Calculations on the (100) surface of ScHf4NbSi4 [P4/m] with r2SCAN yield a surface energy of 1.93 J/m².
Calculations on rocksalt KF with r2SCAN yield a volume of 18.8 Å³ per atom. Measurements on it find a volume of 19.11 Å³/atom (diffraction).
Calculations on ferberite (FeWO4) with HSE06 yield a calculated least direct gap of 2.36 eV, a density of 7.52 g/cm³ and an energy above competing phases of -67 meV/atom. In the lab, FeWO4 (P2/c) shows a density of 7.51 g/cm³ (ferberite).
With r2SCAN, we obtain for rock-salt ScS [Fm-3m] a shear modulus of 59 GPa and a Young's modulus of 149 GPa.
With r2SCAN+rVV10, we obtain for monoclinic SrGeSe2 [Cc, monoclinic] a density of 4.61 g/cm³, an energy above competing phases of 58 meV/atom and a cohesive energy of 4.13 eV/atom.
Calculations on monoclinic ordered Hg0.5Zn0.5Te0.25S0.75 [C2, monoclinic] with r2SCAN+rVV10 yield a net magnetic moment of 0.00 μB per atom.
With the RPA on the volume (on PBEsol's orbitals), we obtain for orthorhombic Na2UO4 [Pbca, orthorhombic] a volume by the RPA of 14.55 Å³ per atom. When Na2UO4 (Pccn) is measured, the volume is 14.49 Å³/atom (diffraction).
With r2SCAN, we obtain for double perovskite LiSm2OsO6 (remark: 4f moments left out) a net magnetic moment of 0.00 μB per atom.
Calculations on orthorhombic Mn2Ir3Al [Cmmm, orthorhombic] with r2SCAN yield a density of 14.33 g/cm³, an energy above competing phases of 27 meV/atom, a cohesive energy of 5.87 eV/atom and a states at Fermi level of 0.31 per eV per atom.
With HSE06, we obtain for monoclinic Li2ZrO3 [C2/c] a net magnetic moment of 0.00 μB per atom.
With r2SCAN, we obtain for rocksalt ThP a shear modulus of 58 GPa and a Young's modulus of 150 GPa.
With r2SCAN, we obtain for the (211) surface of CuPdS2 [Pmna] a surface energy of 0.69 J/m².
With r2SCAN, we obtain for chalcopyrite-type CuPN2(1 0 2) surface a work function of 5.50 eV.
With r2SCAN+rVV10, we obtain for tetragonal LiHg2GaS4 [I-42m, tetragonal] a bulk modulus of 54 GPa.
Calculations on cubic Li6O(PO4)Cl [F-43m, cubic] with r2SCAN yield a volume of 10.6 Å³ per atom.
Calculations on KGeON [Pca21] with a fit to the RPA's screening (on r2SCAN's bands) yield an inverse range of the screening of 1.35 Å⁻¹.
With PBEsol, we obtain for orthorhombic CaTi2O4 [Cmcm, orthorhombic] a net magnetic moment of 0.00 μB per atom.
With PBEsol, we obtain for triclinic Fe13Ge2(2 1 2) surface [P-1, triclinic] a work function of 4.90 eV.
With r2SCAN, we obtain for hexagonal HfPdAs(10-11) surface [P-62m, hexagonal] a work function of 3.85 eV.
Calculations on orthorhombic Y3Ni3Ga8(0 0 1) surface [Immm, orthorhombic] (non-spin-polarized) with PBEsol yield a work function of 3.63 eV.
With r2SCAN+U, we obtain for Mg2Mn3O8 [C2/m] a shear modulus of 51 GPa and a Young's modulus of 136 GPa.
Calculations on cubic Ba2AuBi [Fm-3m, cubic] with r2SCAN yield a volume of 36.4 Å³ per atom.
Calculations on tetragonal Cs3SiF7(1 0 0) surface [P4/mbm, tetragonal] with r2SCAN yield an ionization potential of 6.01 eV.
Calculations on monoclinic Ca2PdSi [P21/m, monoclinic] with the RPA on formation and cohesion (on r2SCAN's orbitals) yield a cohesive energy by the RPA of 3.37 eV per atom and a formation energy by the RPA of -0.581 eV per atom.
Calculations on tetragonal Cr5B3 [I4/mcm, tetragonal] with r2SCAN yield a shear modulus of 216 GPa and a Young's modulus of 527 GPa.
Calculations on Sn2Te3 [R-3m] with rev-vdW-DF2 yield a calculated band gap of 0.00 eV.
Calculations on hexagonal BaPd2Sn [P63/mmc, hexagonal] with r2SCAN+rVV10 yield a shear modulus of 25 GPa and a Young's modulus of 65 GPa.
With HSE06, we obtain for rhombohedral Mn3TeO6 [R-3, rhombohedral] a formation energy of -1.66 eV per atom.
With r2SCAN, we obtain for orthorhombic W2FeB2 [Immm, orthorhombic] a formation energy of -0.36 eV per atom.
With r2SCAN, we obtain for cubic Bi12ZrO20(3 0 1) surface [I23, cubic] a surface energy of 0.57 J/m².
Calculations on monoclinic KC6O3NH4 [P21/c, monoclinic] with HSE06+D3 yield a calculated band gap of 2.59 eV.
Calculations on orthorhombic Ti5GeSi2 [Cmcm, orthorhombic] with r2SCAN yield a density of 4.91 g/cm³, an energy above competing phases of -2 meV/atom, a cohesive energy of 5.37 eV/atom and a states at Fermi level of 0.50 per eV per atom.